TiIn (P4/mmm) by r2SCAN meta-GGA → cell volume per atom 19.0 Å3/atom
cotunnite-type PbBr2 (Pnma), at 2 GPa by DFT-LDA → cell volume per atom 26.7 Å3/atom; vs measured: PbBr2 (Pnma) at ambient pressure: volume = 30.34 Å³/atom (diffraction)
AgZnBi (C2/m) by r2SCAN meta-GGA → cell volume per atom 22.8 Å3/atom
monoclinic CaGe2O5, uniaxial strain ∥ [010]: -3% by r2SCAN meta-GGA → cell volume per atom 11.3 Å3/atom; vs measured: unstrained CaGe2O5 (P1): volume = 11.28 Å³/atom (diffraction)